{"formula": "Be₂C", "sg": "Fm3̄m", "lab value": "Poisson's ratio 0.1", "xc": "DFT (PBEsol)", "Hill-averaged Poisson ratio": 0.084, "isotropic aggregate VP [km/s]": 14.52, "vt (polycrystal) [km/s]": 9.781, "Debye temperature ΘD from the average sound velocity [K]": 1689}
{"formula": "rock-salt KBr", "sg": "Fm-3m", "lab value": "Poisson's ratio 0.282 (isotropic average of measured elastic constants), longitudinal speed of sound 3.032 km/s (NaCl structure, polycrystal, derived from elastic constants and density, VRH average), transverse speed of sound 1.7 km/s (at 298 K), Debye temperature 180 K (calorimetric)", "xc": "DFT (PBEsol)", "Hill-averaged Poisson ratio": 0.279, "isotropic aggregate VP [km/s]": 3.091, "vt (polycrystal) [km/s]": 1.711, "Debye temperature ΘD from the average sound velocity [K]": 173.9}
{"formula": "zinc-blende GaP", "sg": "F-43m", "case": "-0.75% biaxial strain in the (001) plane", "lab value": "unstrained GaP (F-43m): Poisson's ratio 0.31 (single crystal), longitudinal speed of sound 6.32 km/s (298 K), transverse speed of sound 3.75 km/s, Debye temperature 446 K (300 K)", "xc": "DFT (PBEsol)", "Hill-averaged Poisson ratio": 0.249, "isotropic aggregate VP [km/s]": 6.150, "vt (polycrystal) [km/s]": 3.555, "Debye temperature ΘD from the average sound velocity [K]": 433.3}
{"formula": "gray tin (Sn)", "lab value": "Debye temperature 210 K (gray); Sn (I41/amd): longitudinal speed of sound 3.32 km/s (polycrystal, 295 K), transverse speed of sound 1.67 km/s (293 K, isotropic solid); Sn (phase not stated): microindentation hardness 7.1 kgf/mm², or 0.0696 GPa (projected-area hardness from both Knoop diagonals, 0.98 N load, high-purity metal, Knoop indenter); Sn (tetragonal, I41/amd): Poisson's ratio 0.33 (298 K)", "xc": "DFT (PBEsol)", "Hill-averaged Poisson ratio": 0.277, "hardness (Vickers, empirical estimate) [GPa]": 3.339, "isotropic aggregate VP [km/s]": 3.560, "vt (polycrystal) [km/s]": 1.976, "Debye temperature ΘD from the average sound velocity [K]": 200.7}
{"formula": "AuCu3-type In₃Sc", "sg": "Pm3̄m", "xc": "DFT (PBEsol)", "Hill-averaged Poisson ratio": 0.320, "isotropic aggregate VP [km/s]": 3.728, "vt (polycrystal) [km/s]": 1.920, "Debye temperature ΘD from the average sound velocity [K]": 228.3}
{"formula": "WRu2Al", "sg": "Fm-3m", "xc": "DFT (LDA)", "Hill-averaged Poisson ratio": 0.397}
{"formula": "NbRu2Al", "sg": "Fm-3m", "xc": "DFT (PBEsol)", "Hill-averaged Poisson ratio": 0.285, "isotropic aggregate VP [km/s]": 6.709, "vt (polycrystal) [km/s]": 3.680, "Debye temperature ΘD from the average sound velocity [K]": 502.7}
{"formula": "hawleyite (CdS)", "lab value": "CdS (P63mc): longitudinal speed of sound 4.5 km/s (300 K), Debye temperature 216 K (calorimetric, low-temperature limit, T = 0; Mn impurity present); CdS (hexagonal, P63mc): Poisson's ratio 0.38 (293 K, polycrystal average from single-crystal data); CdS (hexagonal, class 6mm, P63mc): transverse speed of sound 1800 m/s (piezoelectrically stiffened shear mode v4D)", "xc": "PET-OMAD-S (machine-learned potential)", "Hill-averaged Poisson ratio": 0.373, "isotropic aggregate VP [km/s]": 4.119, "vt (polycrystal) [km/s]": 1.853, "Debye temperature ΘD from the average sound velocity [K]": 213.5}
{"formula": "MgLiN", "sg": "F4̄3m", "xc": "DFT (PBEsol)", "Hill-averaged Poisson ratio": 0.176, "isotropic aggregate VP [km/s]": 9.371, "vt (polycrystal) [km/s]": 5.877, "Debye temperature ΘD from the average sound velocity [K]": 888.4}
{"formula": "cubic BAs", "case": "at 12 GPa", "lab value": "BAs (cubic, F-43m) at ambient pressure: Poisson's ratio 0.22; BAs (zincblende, F-43m) at ambient pressure: Debye temperature 800 K", "xc": "DFT (PBEsol)", "Hill-averaged Poisson ratio": 0.196, "isotropic aggregate VP [km/s]": 8.168, "vt (polycrystal) [km/s]": 5.022, "Debye temperature ΘD from the average sound velocity [K]": 709.2}
{"formula": "KI", "sg": "Fm3̄m", "case": "at 2 GPa", "lab value": "KI (NaCl structure, Fm-3m) at ambient pressure: Poisson's ratio 0.29 (polycrystal, 298 K, Voigt-Reuss-Hill average of single-crystal constants, from single-crystal elastic constants)", "xc": "DFT (PBEsol)", "Hill-averaged Poisson ratio": 0.342}
{"formula": "Cu3SbTe4", "sg": "P-43m", "xc": "DFT (PBEsol)", "Hill-averaged Poisson ratio": 0.319, "isotropic aggregate VP [km/s]": 3.387, "vt (polycrystal) [km/s]": 1.746, "Debye temperature ΘD from the average sound velocity [K]": 202.1}
{"formula": "ZnMgO₂", "sg": "P4̄m2", "case": "+0.8% (100) biaxial strain", "xc": "DFT (PBEsol)", "Hill-averaged Poisson ratio": 0.350, "isotropic aggregate VP [km/s]": 6.605, "vt (polycrystal) [km/s]": 3.173, "Debye temperature ΘD from the average sound velocity [K]": 465.1}
{"formula": "antifluorite Na₂S", "sg": "Fm3̄m", "xc": "PET-OMAD-S (machine-learned potential)", "Hill-averaged Poisson ratio": 0.262, "isotropic aggregate VP [km/s]": 5.129, "vt (polycrystal) [km/s]": 2.912, "Debye temperature ΘD from the average sound velocity [K]": 339.1}
{"formula": "fcc Ca", "sg": "Fm3̄m", "lab value": "Poisson's ratio 0.31 (348 K), longitudinal speed of sound 4.39 km/s, transverse speed of sound 2210 m/s, or 2.21 km/s (fcc (A1), 348 K), Debye temperature 230 K (compiled low-temperature limit)", "xc": "DFT (PBEsol)", "Hill-averaged Poisson ratio": 0.308, "isotropic aggregate VP [km/s]": 4.170, "vt (polycrystal) [km/s]": 2.196, "Debye temperature ΘD from the average sound velocity [K]": 212.8}
{"formula": "C15 LaNi2", "sg": "Fd-3m", "xc": "DFT (PBEsol)", "Hill-averaged Poisson ratio": 0.363, "isotropic aggregate VP [km/s]": 4.260, "vt (polycrystal) [km/s]": 1.974, "Debye temperature ΘD from the average sound velocity [K]": 264.0}
{"formula": "rocksalt RbI", "lab value": "Poisson's ratio 0.303 (rock salt, 298 K, Hill average of measured single-crystal constants, ultrasonic pulse), longitudinal speed of sound 2.245 km/s (298 K), transverse speed of sound 1.2 km/s (at 298 K), Debye temperature 103 K (0 K)", "xc": "DFT (PBE)", "Hill-averaged Poisson ratio": 0.280, "isotropic aggregate VP [km/s]": 2.172, "vt (polycrystal) [km/s]": 1.200, "Debye temperature ΘD from the average sound velocity [K]": 106.4}
{"formula": "rocksalt HfN", "sg": "Fm3̄m", "lab value": "Poisson's ratio 0.25 (cubic), Debye temperature 291 K (NaCl type, 298 K, diffraction, X-ray Debye-Waller factors)", "xc": "PET-OMAD-S (machine-learned potential)", "Hill-averaged Poisson ratio": 0.248, "isotropic aggregate VP [km/s]": 5.822, "vt (polycrystal) [km/s]": 3.369, "Debye temperature ΘD from the average sound velocity [K]": 495.1}
{"formula": "Ca3PCl3", "sg": "Pm-3m", "xc": "DFT (LDA)", "Hill-averaged Poisson ratio": 0.238, "isotropic aggregate VP [km/s]": 6.042, "vt (polycrystal) [km/s]": 3.541, "Debye temperature ΘD from the average sound velocity [K]": 403.6}
{"formula": "cubic RuSe₂", "case": "at 3 GPa", "xc": "DFT (PBEsol)", "Hill-averaged Poisson ratio": 0.248, "isotropic aggregate VP [km/s]": 6.137, "vt (polycrystal) [km/s]": 3.552, "Debye temperature ΘD from the average sound velocity [K]": 456.6}
{"formula": "antifluorite Li2Te", "sg": "Fm-3m", "xc": "PET-OMAD-S (machine-learned potential)", "Hill-averaged Poisson ratio": 0.265, "isotropic aggregate VP [km/s]": 3.700, "vt (polycrystal) [km/s]": 2.093, "Debye temperature ΘD from the average sound velocity [K]": 246.1}
{"formula": "B1 SrTe", "case": "+2.4% (110) biaxial strain", "xc": "DFT (PBEsol)", "Hill-averaged Poisson ratio": 0.230, "isotropic aggregate VP [km/s]": 3.484, "vt (polycrystal) [km/s]": 2.063, "Debye temperature ΘD from the average sound velocity [K]": 203.8}
{"formula": "AlBN₂", "sg": "P4̄m2", "case": "-2% (110) biaxial strain", "xc": "DFT (PBEsol)", "Hill-averaged Poisson ratio": 0.242, "isotropic aggregate VP [km/s]": 12.41, "vt (polycrystal) [km/s]": 7.233, "Debye temperature ΘD from the average sound velocity [K]": 1200}
{"formula": "Ca3NSb", "sg": "Pm-3m", "xc": "DFT (PBEsol)", "Hill-averaged Poisson ratio": 0.168, "isotropic aggregate VP [km/s]": 5.909, "vt (polycrystal) [km/s]": 3.732, "Debye temperature ΘD from the average sound velocity [K]": 435.4}
{"formula": "PtAgW₂", "sg": "Pmm2", "xc": "DFT (PBEsol)", "Hill-averaged Poisson ratio": 0.333, "isotropic aggregate VP [km/s]": 4.748, "vt (polycrystal) [km/s]": 2.374, "Debye temperature ΘD from the average sound velocity [K]": 318.7}
{"formula": "pyrite-type MgTe₂", "sg": "Pa3̄", "xc": "DFT (PBEsol)", "Hill-averaged Poisson ratio": 0.267, "isotropic aggregate VP [km/s]": 3.691, "vt (polycrystal) [km/s]": 2.080, "Debye temperature ΘD from the average sound velocity [K]": 225.3}
{"formula": "rocksalt CaS", "sg": "Fm3̄m", "case": "at 4 GPa", "xc": "DFT (PBEsol)", "Hill-averaged Poisson ratio": 0.247, "isotropic aggregate VP [km/s]": 7.049, "vt (polycrystal) [km/s]": 4.088, "Debye temperature ΘD from the average sound velocity [K]": 488.9}
{"formula": "rock-salt TaC", "sg": "Fm-3m", "lab value": "Poisson's ratio 0.24 (298 K), Debye temperature 573 K (from elastic constants, per gram-atom of alloy)", "xc": "PET-OMAD-S (machine-learned potential)", "Hill-averaged Poisson ratio": 0.282, "isotropic aggregate VP [km/s]": 5.934, "vt (polycrystal) [km/s]": 3.267, "Debye temperature ΘD from the average sound velocity [K]": 488.4}
{"formula": "Cs₂GeCl₆", "sg": "Fm3̄m", "xc": "DFT (PBEsol)", "Hill-averaged Poisson ratio": 0.272, "isotropic aggregate VP [km/s]": 2.410, "vt (polycrystal) [km/s]": 1.349, "Debye temperature ΘD from the average sound velocity [K]": 144.6}
{"formula": "pyrite-type PtP₂", "xc": "DFT (PBEsol)", "Hill-averaged Poisson ratio": 0.238, "isotropic aggregate VP [km/s]": 6.269, "vt (polycrystal) [km/s]": 3.677, "Debye temperature ΘD from the average sound velocity [K]": 488.0}
{"formula": "B1 NaI", "lab value": "Poisson's ratio 0.28, longitudinal speed of sound 2.731 km/s (NaCl structure, polycrystal, derived from elastic constants and density, VRH average), transverse speed of sound 1.518 km/s (NaCl structure, polycrystal, derived from elastic constants and density, VRH average), Debye temperature 164 K (rocksalt, calorimetric, low-temperature limit)", "xc": "DFT (PBEsol)", "Hill-averaged Poisson ratio": 0.273, "isotropic aggregate VP [km/s]": 2.781, "vt (polycrystal) [km/s]": 1.553, "Debye temperature ΘD from the average sound velocity [K]": 160.6}
{"formula": "zinc-blende ZnS", "sg": "F-43m", "lab value": "Poisson's ratio 0.318 (zincblende, polycrystal, CVD multispectral grade), longitudinal speed of sound 5.38 km/s (sphalerite, isotropic polycrystal average), transverse speed of sound 2.56 km/s (sphalerite, mean value for mineral), Debye temperature 339 K (calorimetric, low-temperature heat capacity)", "xc": "DFT (PBEsol)", "Hill-averaged Poisson ratio": 0.311, "isotropic aggregate VP [km/s]": 5.462, "vt (polycrystal) [km/s]": 2.860, "Debye temperature ΘD from the average sound velocity [K]": 355.9}